Simulation summary

At the DFT (LDA) level, Li3PS2Se2 (space group P-42m) (Cmm2 order with 57% unlike pairs) (remark: doubtful: the cells may differ in a second way, such as a distortion that only some of them made, so their differences needn't come from the stated change) shows a volume of 20.0 Å³ per atom.
At the DFT (r2SCAN) level, HgZn$_{5}$S$_{4}$Se$_{2}$ (space group Cm, no. 8) (under biaxial strain of +1.5% in the (001) plane) shows a calculated band gap of 1.37 eV.
At the DFT-PBE level, a two-dimensional (2D) nanosheet of hafnium tantalum selenide (HfTaSe$_{4}$) (+2% in-plane uniaxial strain perpendicular to the shortest lattice vector, other dimensions fixed) shows a work function of 4.84 eV.
According to PET-OMat-S (machine-learned potential), sodium tantalum niobium oxide (Na$_{2}$TaNbO$_{6}$) (space group P4/mmm, no. 123) has a volume of 12.7 Å³ per atom.
At the DFT (r2SCAN) level, the Au-Sn compound AuSn$_{3}$ (space group I4/mmm, no. 139) (remark: doubtful) shows a mean Fermi velocity of 10.71 10⁵ m/s.
According to SCAN, Hf2Zr3N5 (space group I4/mmm) has a density of states within about 0.2 eV of the Fermi level of 0.305 states/eV per atom.
At the DFT-PBE level, MgCd2HgSe4 (space group Amm2) shows a density of 5.423 g/cm³, a mean distance to the nearest neighbour of 2.648 Å, a lattice constant a of 4.370 Å, a lattice constant b of 8.706 Å, a lattice constant c of 12.32 Å and a mean distance from the Se site to its 4 nearest neighbours of 2.671 Å.
According to HSE06@PBE, Se$_{5}$S (space group P1, no. 1) (under uniaxial strain of +1% in the [001] direction) has a calculated smallest direct gap of 1.982 eV.
At the r2SCAN+rVV10 level, titanium niobium oxide (TiNb$_{3}$O$_{8}$) (space group Immm, no. 71) (under biaxial strain of -3% in the (001) plane) shows a calculated band gap of 0.00 eV.
At the DFT-PBEsol level, Si$_{2}$C$_{3}$ (space group I$\bar{4}$m2, no. 119) (under uniaxial strain of +2.4% in the [001] direction) shows a volume of 9.5 Å³ per atom.
At the PW91 level, hafnium tantalum titanium silicide (HfTaTiSi$_{6}$) (space group P2, no. 3) shows a density of states within about 0.2 eV of the Fermi level of 0.282 states/eV per atom.
According to GW (G0W0 from LDA), Al$_{2}$PAs (space group P3m1, no. 156) (under biaxial strain of +1.2% in the (0001) plane) has a calculated band gap of 2.14 eV.
According to PET-MAD-S 1.6 (machine-learned potential), AgCuSn (space group I4/mmm) (+1% uniaxial strain along [110]) has an energy relative to the unstrained cell of 0.267 meV/atom and a uniaxial stress, positive in tension of 0.501 GPa.
At the r2SCAN+D4 level, B1 RbCl (remark: without LO-TO splitting) shows a highest zone-center phonon of 121 cm⁻¹. Experiment gives RbCl (Fm-3m) a highest zone-centre phonon of 118 cm⁻¹ (film, far-infrared transmission).
At the PBE+D3(BJ) level, HfTiN$_{2}$Cl$_{2}$ (space group Pmm2, no. 25) shows a lattice constant a of 3.370 Å, a lattice constant b of 4.030 Å, a lattice constant c of 7.883 Å, a density of 5.046 g/cm³ and a mean distance to the nearest neighbour of 2.201 Å.
At the SevenNet-0 (machine-learned potential) level, cobalt palladium germanide (CoPdGe) (space group P4/nmm, no. 129) (remark: without LO-TO splitting) shows a highest zone-center phonon of 267 cm⁻¹.
At the PBE+D3(BJ) level, MoSeTe (space group P2$_{1}$/m, no. 11) (under biaxial strain of -1.6% in the (001) plane) shows a lattice constant a of 6.189 Å, a lattice constant b of 3.232 Å, a lattice constant c of 13.44 Å, a density of 7.571 g/cm³, a mean distance to the nearest neighbour of 2.599 Å and a shortest distance from Mo to its first shell of neighbours of 2.492 Å.
At the PET-OMAD-S+D3(BJ) (machine-learned potential) level, tungsten molybdenum sulfide (W$_{3}$MoS$_{8}$) (space group P$\bar{6}$m2, no. 187) (under biaxial strain of +1.5% in the (0001) plane) shows a volume of 16.9 Å³ per atom.
According to DFT-PBE, antifluorite Rb2S (space group Fm-3m) has a volume of 40.1 Å³ per atom. In the lab, Rb2S (Fm-3m) shows a volume of 37.31 Å³/atom (diffraction).
At the WC level, Ti$_{3}$C$_{2}$Cr (space group P6$_{3}$/mmc, no. 194) shows a magnetic moment of 0.35 μB per atom.
According to DFT-PBEsol, HfZr2TiO8 (space group Pm) (+0.5% uniaxial strain along [001]) has a volume of 19.8 Å³ per atom.
According to RPBE, copper tin molybdenum selenide (Cu$_{2}$SnMoSe$_{6}$) (space group R3, no. 146) has a density of states within about 0.2 eV of the Fermi level of 0.443 states/eV per atom.
At the DFT-PBE level, copper vanadium oxide (Cu$_{2}$V$_{2}$O$_{7}$) (space group C2/m, no. 12) ([100], [010] shear strain component = +3.38%) shows a magnetic moment of 0.00 μB per atom.
At the TPSS level, cubic HfO$_{2}$ shows a hole mass (harmonic mean over directions) of 0.719 m_e.
According to WC, the Nb-V compound NbV (space group Pm$\bar{3}$m, no. 221) (in the unit cell of NbW) has a magnetic moment of 0.00 μB per atom.
At the MACE-MPA-0 (machine-learned potential) level, Zr2S3Se (space group Imm2) shows a shear modulus (Hill average) of 18.43 GPa, a Young's modulus (Hill average) of 45.66 GPa, a Poisson's ratio (Hill average) of 0.239, a longitudinal speed of sound in a polycrystal of 3.692 km/s, a transverse speed of sound in a polycrystal of 2.162 km/s and an elastic Debye temperature of 243.8 K.
At the DFT (r2SCAN) level, YPd3Ge (space group P4mm) (+1% biaxial strain in the (001) plane) shows a density of states within about 0.2 eV of the Fermi level of 0.530 states/eV per atom, an energy relative to the unstrained cell of 1.292 meV/atom and a mean in-plane stress, positive in tension of 1.100 GPa.
According to DFT (r2SCAN), HfGeO$_{4}$ (space group Cmmm, no. 65) has a calculated band gap of 2.26 eV.
At the DFT-PBE level, titanium vanadium oxide (TiVO$_{4}$) (space group Cm, no. 8) (under biaxial strain of -1.2% in the (010) plane) shows a lattice constant a of 11.97 Å, a lattice constant b of 3.785 Å, a lattice constant c of 6.460 Å, a density of 3.854 g/cm³, a mean distance to the nearest neighbour of 1.830 Å and a shortest distance from V to its first shell of neighbours of 1.709 Å.
At the DFT-PBEsol level, lanthanum gold germanide (LaAuGe) (space group P6$_{3}$mc, no. 186) shows a volume of 22.9 Å³ per atom. When LaAuGe (P63mc) is measured, the volume is 23.45 Å³/atom (diffraction).
According to PBEsol+D3, C15 CaAl2 (space group Fd-3m) has a density of states within about 0.2 eV of the Fermi level of 0.449 states/eV per atom.
According to LDA (VWN), a sheet of HfMoS4 (+2.25% biaxial strain in its plane) has a density of states within about 0.2 eV of the Fermi level of 0.556 states/eV per atom.